Calculated properties

DFT (PBEsol) gives Mg5S4Te (I-4m2) a static dielectric constant of 7.2.
TM gives Ca2VO4 (I4/mmm, No. 139) a magnetic moment per atom of 0.13 Bohr magnetons per atom.
DFT (PBEsol) predicts that MgMnGe (P4/nmm, No. 129) has a calculated band gap of 0.00 eV.
r2SCAN+SOC predicts that Ti5Al (Cmmm, No. 65) has a density of states within about 0.4 eV of the Fermi energy of 1.180 states/eV per atom.
DFT (r2SCAN) gives orthorhombic ZnSiN2 (Pna2_1, No. 33) (sheared by +1.8% between the [001] and [100] axes) an E_strain of 1.056 meV atom⁻¹ and a τ_shear of 1.830 GPa.
r2SCAN+SOC gives Y2HfIn3 (P4/mmm, No. 123) (same cell size and shape as Sc2HfIn3) a density of states within about 0.2 eV of the Fermi energy of 0.757 states/eV per atom.
MACE-MPA-0 (machine-learned potential) gives AuAsTe4 (C2/m, No. 12) (under uniaxial strain of +1.5% in the [100] direction, other dimensions fixed) a min. optical phonon freq. at Γ (imag. as negative) of 23.92 cm^-1.
SevenNet-l3i5 (machine-learned potential) predicts that Sc2OSeF2 (R-3m, No. 166) has a formation enthalpy of -3.06 eV/atom.
r2SCANh gives 2H-CrS2 (P63/mmc) (+3.6% shear strain between [11-20] and [0001]) a calculated lowest direct bandgap of 1.565 eV.
DFT (PBEsol) gives AlGa3Se4Te2 (Cm, No. 8) an electron effective mass of 0.14 mₑ.
DFT (PBEsol) gives CdCN2 (I-42d, No. 122) ((100) in-plane biaxial strain of +0.75%) an atomic volume of 16.6 A^3/atom. Experiment gives unstrained CdCN2 (R-3m) a volume of 13.10 Å³/atom (diffraction).
PBEsol+DMFT gives Ti3O (R-3c, No. 167) a largest paramagnetic-state d-shell local moment at long times of 0.108 Bohr magnetons, a largest instantaneous d-shell moment m_inst of 1.623 Bohr magnetons and a quasi-particle mass in units of the bare band mass of 1.243.
PET-MAD-S 1.6 (machine-learned potential) predicts that Ga3B2NAs4 (R3m, No. 160) has a formation enthalpy of -0.08 eV/atom.
DFT (r2SCAN) gives Hg3SbI3 (Pm, No. 6) a mean distance between the antimony site and the 4 closest atoms of 2.713 Å.
hybrid DFT (HSE06) predicts that YHg2 (P6/mmm, No. 191) has a density of states within about 0.2 eV of the Fermi energy of 0.555 states/eV per atom and a Fermi-surface average of vF of 6.405 10⁵ m/s.
BEEF-vdW gives Hg2Zn3Se4Te (R3m) (at 2 GPa) a min. optical phonon freq. at Γ (imag. as negative) of 11.18 cm^-1.
DFT (PBEsol) predicts that AlGa3N4 (Cm, No. 8) has an incompressibility of 192 GPa.
rev-vdW-DF2 gives ZrSi3C4 (R3m, No. 160) a harmonic average of the effective mass of holes over crystal directions of 0.706 mₑ.
rVV10 gives laitakarite (Bi4Se2S) (remark: without LO-TO splitting) a highest-frequency Γ mode without LO–TO splitting of 198 cm^-1.
DFT (PBEsol) predicts that MgCu2S2Se (I-4m2, No. 119) has a min. optical phonon freq. at Γ (imag. as negative) of 75.30 cm^-1.
DFT (PBEsol) predicts that Zn6S5Te (Cm, No. 8) (uniaxial strain ∥ [010]: -1%) (remark: without LO-TO splitting) has a highest-frequency Γ mode without LO–TO splitting of 337 cm^-1.
DD-r2SCANH+SOC predicts that Ga3AlSb4 (P-4m2) has a calculated band gap of 0.79 eV.
MACE-MPA-0 (machine-learned potential) predicts that IrPtGe4 (P4/mmm, No. 123) has an elastic modulus C44 of 29.69 GPa, a Hill-averaged Poisson ratio of 0.405, a polycrystalline P-wave velocity of 4.040 km s⁻¹, a polycrystalline shear wave velocity of 1.614 km s⁻¹ and a θD^el of 207.3 K.
DFT (r2SCAN) predicts that LaFeF6 (Fm-3m, No. 225) (remark: doubtful) has a harmonic average of the effective mass of holes over crystal directions of 1.323 mₑ.
MS0 predicts that AuAg5 (P-62m) (remark: doubtful: it includes the strain energy of another functional's geometry) has a formation enthalpy of -0.02 eV/atom.
PET-OMAD-S (machine-learned potential) gives La2PtPb3 (Imm2, No. 44) a Voigt–Reuss–Hill shear modulus of 11.85 GPa, an isotropic Young's modulus in the Voigt–Reuss–Hill (VRH) scheme of 32.80 GPa, a Hill-averaged Poisson ratio of 0.384, a polycrystalline P-wave velocity of 2.482 km s⁻¹, a polycrystalline shear wave velocity of 1.078 km s⁻¹ and a θD^el of 117.0 K.
MS-B86bl gives Sn3N4 (Pnma) (remark: doubtful: it includes the strain energy of another functional's geometry) a formation enthalpy of 0.50 eV/atom.
HSE06+D3 gives Li2H6SO3 (Amm2) an average nearest-neighbor distance for sulfur atoms of 2.081 Å.
hybrid DFT (HSE06) gives LaSe2 (Immm) (+2.25% biaxial strain in the (010) plane, other dimensions held) a calculated lowest direct bandgap of 2.109 eV, an E_strain of 9.090 meV atom⁻¹ and a half-trace of the in-plane stress tensor (compression negative) of 2.078 GPa.
r2SCANh gives MgAg2GeS4 (I-42m) a calculated band gap of 2.00 eV.
DFT (r2SCAN) gives Mg4ZnSe5 (R3m) an atomic volume of 25.6 A^3/atom.
r2SCAN+D4 predicts that CaCu2SiSe4 (I-42m, No. 121) has a harmonic average of the effective mass of holes over crystal directions of 0.752 mₑ.